Simulation summary

trigonal Ca1 O6 Pb1 Te1 (space group #149)
functional: HSE06
theoretical band gap: 3.41 eV

L12 YPd3
functional: r2SCAN
theoretical band gap: 0.00 eV
measured: band gap = 0 eV (a metal, no gap)

orthorhombic Mo2 Nb1 Re1 (space group #71)
functional: r²SCAN+rVV10
theoretical band gap: 0.00 eV

alpha-GeTe (space group #160)
functional: HSE06
theoretical band gap: 0.78 eV
measured: optical gap = 0.8 eV (crystalline, approximate absorption edge, probably Burstein-shifted above the true gap)

tetragonal Si2 Yb1 (space group #141)
functional: r²SCAN+rVV10
theoretical band gap: 0.00 eV

rutile-type RuO2
functional: PBE
theoretical band gap: 0.00 eV
measured: band gap = 0 eV (a metal, no gap)

NaLi3O2 (space group Pn-3m)
functional: HSE06
theoretical band gap: 5.39 eV

trigonal Co1 Ir1 Na2 S4 (space group #164)
functional: HSE06
theoretical band gap: 1.67 eV

hexagonal Br1 O1 Tl3 (space group #194)
functional: HSE06
theoretical band gap: 1.85 eV

cubic RbSrCl3
functional: r²SCAN+rVV10
theoretical band gap: 5.30 eV

triclinic Ca1 Mg1 O6 Si2 (space group #2)
functional: r2SCAN
theoretical band gap: 5.65 eV

Rb2MgSiTe4 (space group I-42m)
functional: r2SCAN
theoretical band gap: 1.81 eV

orthorhombic Ga1 Lu1 Pt1 (space group #62)
functional: r2SCAN
theoretical band gap: 0.00 eV

rhombohedral Br6 Hf1 Na2 (space group #148)
functional: DD-RSH-CAM with spin-orbit coupling
theoretical band gap: 5.87 eV

trigonal Ba1 H2 O2 (space group #164)
functional: r2SCAN
theoretical band gap: 4.12 eV

GeF2 (space group P212121)
functional: HSE06
theoretical band gap: 5.19 eV